First-principles data

Ti3Pd2PtIn3 [P-62m], +1.2% uniaxial strain along [0001]; PBEsol+DMFT; largest lasting magnetic moment of any d shell in the paramagnetic regime 0.452 Bohr magnetons; largest equal-time local magnetic moment of any d shell 1.686 Bohr magnetons; quasiparticle mass enhancement 1.497
ordered W0.5Mo0.5IrRu2 [Amm2]; HSEsol; density of states within about 0.2 eV of the Fermi energy 0.353 states/eV per atom
La4IrO7 [C2/m]; DFT-r2SCAN; computed VBM–CBM gap 0.00 eV
Zr4MoN4 [I4/m], (001) in-plane biaxial strain of -1.5%; DFT-r2SCAN; volume 12.4 Å³ per atom
rhombohedral BiFeO3 [R3c]; PBEsol+U; largest local spin magnetic moment μ_spin 4.148 Bohr magnetons [experimental value: ordered moment 3.9 μB (for Fe, give or take 0.2, including the spin that spreads onto neighbouring oxygen, at 5 K, by inelastic neutron scattering, on a single crystal)]
MnCu3Al2 [Cmmm], under 8 GPa pressure; CHGNet 0.3.0 (machine-learned potential); volume 12.3 Å³ per atom
K2CuAgHf2Te6 [Amm2]; DFT-r2SCAN; D_calc 6.310 g/cm³; nearest-neighbor distance averaged over all atoms 2.853 Å; a 11.03 Å; unit-cell edge length b 4.173 Å; lattice constant c 15.69 Å; avg. 1NN shell distance (Te site) 2.830 Å
ordered Mg0.4Cd0.2Zn0.4Se [I-4m2]; DFT-PBEsol; volume 25.0 Å³ per atom
CrPt2Ni [I-4m2]; DFT-PBEsol; volume 13.2 Å³ per atom
V7Pd9 [I4/mmm], on the lattice of Mn7Pd9; DFT-PBEsol; computed VBM–CBM gap 0.00 eV
ordered Pb2MgSe2.5Te0.5 [P-3m1], (11-20) in-plane biaxial strain of -1.2%; DFT-HSE06; computed VBM–CBM gap 0.72 eV
ordered CaGe2Se1.5S1.5 [P2/m]; DFT-PBEsol; volume 21.8 Å³ per atom
RuCo2Ni [Cm], (010) in-plane biaxial strain of +4.5%; DFT-PBEsol; a 8.659 Å; unit-cell edge length b 2.450 Å; lattice constant c 4.539 Å; D_calc 9.725 g/cm³; nearest-neighbor distance averaged over all atoms 2.450 Å; distance from cobalt to the closest atom in its first coordination shell 2.450 Å
BaCuBiS3 [P21/m], +1.5% [010] uniaxial strain; DFT-PBEsol; electron band mass 0.37 m_e
ordered Cs0.5K0.5Te0.5Se0.5 [P3m1], +1.2% [11-20] uniaxial strain; DFT-r2SCAN; volume 45.0 Å³ per atom
Ru2B3 [P63/mmc], sheared by +2.25% between the [11-20] and [0001] axes; PET-OMat-S (machine-learned potential); E_strain 2.935 meV atom⁻¹; τ_shear 4.360 GPa
CrFe2Rh [I4/mmm]; DFT-PBEsol (remark: doubtful); lowest optical phonon frequency at Γ (imaginary shown as negative) 176.2 cm^-1
Sc2CoCrO6 [R-3]; PBEsol+U+SOC; largest local spin magnetic moment μ_spin 2.599 Bohr magnetons; maximum absolute m_orb over all atomic sites 0.022 Bohr magnetons
Pd5GeP [P4/mmm], fixed Pd5SnP cell; PET-OMAD-S (machine-learned potential); bulk modulus 140 GPa
CsRbIrCl4Br2 [I-4m2]; DFT-PBEsol; volume 29.0 Å³ per atom
V7Rh [Im-3m]; DFT-PBEsol (remark: without LO-TO splitting); maximum zone-center phonon frequency (no LO-TO splitting) 300 cm^-1
Cu2InMnSe4 [I-42m]; MACE-MPA-0 (machine-learned potential); c44 22.26 GPa; isotropic Poisson ratio (VRH) 0.368; speed of sound (longitudinal, polycrystalline) 3.753 km s⁻¹; shear sound speed (polycrystalline) 1.714 km s⁻¹; θ_D from the mean sound velocity 199.4 K
Cs2NaNF6 [Fm-3m]; DFT-PBEsol; volume 15.5 Å³ per atom
CuAgAl2Te4 [P1]; DFT-PBEsol; volume 28.5 Å³ per atom
Na3Sc3Ga2N6 [P-6]; DFT-HSE06; computed VBM–CBM gap 0.76 eV
W5V3 [Cmmm]; LAK (remark: doubtful: it includes the strain energy of another functional's geometry); ΔE_f -0.06 eV atom⁻¹
TaWN2 [P-6m2]; DFT-PBEsol; lowest optical phonon frequency at Γ (imaginary shown as negative) 128.9 cm^-1
ScC2 [C2/m]; DFT-r2SCAN; volume 11.2 Å³ per atom
Rh3Pd5 [I-4m2]; DFT-r2SCAN; D_calc 12.03 g/cm³; nearest-neighbor distance averaged over all atoms 2.720 Å; a 3.868 Å; lattice constant c 15.51 Å; mean distance d_avg of the 12 nearest atoms from the Pd site 2.741 Å
CuAu-type copper indium sulfide, (001) in-plane biaxial strain of -1.6%; PBE0; computed lowest direct band-gap energy E_dir 1.307 eV; median optical excitation energy 6.078 eV [experimental value: unstrained CuInS2 (chalcopyrite, I-42d): band gap 1.5 eV (298 K)]
SiC (silicon carbide) [P3m1], sheared by +2.25% between the [11-20] and [0001] axes; DFT-r2SCAN; onset of the high-absorption region (α ≥ 10/μm) 5.090 eV; power reflection coefficient at 589 nm 20.37 %; refractive index n (λ = 589 nm) 2.645; optical constant k at λ = 589 nm 0.000; refractive index n (λ = 193 nm) 3.898; optical constant k at λ = 193 nm 1.179 [experimental value: unstrained SiC (α, P63mc): refractive index 2.55]
ordered TiRhAs0.25P0.75 [P-43m]; DFT-PBEsol; onset of the high-absorption region (α ≥ 10/μm) 2.021 eV; power reflection coefficient at 589 nm 55.19 %; refractive index n (λ = 589 nm) 6.643; optical constant k at λ = 589 nm 0.944; refractive index n (λ = 193 nm) 1.693; optical constant k at λ = 193 nm 2.360